r²SCAN+U run on Ba2MnTiO6 (R3m) finished: ΔE_f = -2.99 eV/atom
r2SCAN meta-GGA run on wurtz-stannite GaCd2AgS4 finished: calculated energy band gap = 1.58 eV [lab value: band gap = 2.28 eV (single crystal, 297 K, optical absorption edge)]
r²SCAN+rVV10 run on TiP2S6 (R3, #146) finished: ΔE_f = -0.68 eV/atom
DFT (PBE) run on BeNa2Si5 (I-42d, #122) finished: calculated energy band gap = 0.49 eV
r2SCAN meta-GGA run on NaAuO (I4/mmm) finished: density = 7.75 g/cc, decomposition energy (negative if stable) = 3 meV/atom, cohesion energy = 3.38 eV/atom
r²SCAN+rVV10 run on Y2PBr2 (P-3m1) finished: mean atomic volume = 27.0 Å³/atom
r²SCAN+rVV10 run on Rb2NaAu3As2 (R3m) finished: mean atomic volume = 26.7 Å³/atom
r²SCAN+rVV10 run on Al3RhO6 (R-3) finished: density = 5.17 g/cc, cohesion energy = 6.13 eV/atom
r²SCAN+U run on MnBaO2 (P2_1/m, #11) finished: mean atomic volume = 17.5 Å³/atom
HSE06 hybrid DFT run on Th2Y2Ca4Te11 (P-3m1, #164) finished: calculated energy band gap = 1.55 eV
DFT (PBE) run on AgSc2Li (P4/nmm, #129) finished: magnetic moment = 0.11 μB per atom
r²SCAN+rVV10 run on In2TiBr6 (R-3) finished: density = 4.70 g/cc, decomposition energy (negative if stable) = 11 meV/atom, cohesion energy = 3.21 eV/atom
r²SCAN+rVV10 run on AlPO4·2H2O (P2_1/c, #14) finished: ΔE_f = -2.01 eV/atom [lab value: AlPO4(H2O)2 (variscite, Pbca): formation enthalpy = -562.4 kcal/mol, or -2.032 eV/atom]
r2SCAN meta-GGA run on TiBH (R-3m, #166) finished: mean atomic volume = 7.8 Å³/atom
the free ion's multiplets run on Mo2Sm2C3 (C2/m, #12) finished: 300 K effective moment of the f-block ion in the free-ion limit = 1.6 Bohr magnetons
DFT (PBE) run on Ti3NiS6 (R-3, #148) finished: modulus of rigidity (G) = 47 GPa, Young's modulus E = 115 GPa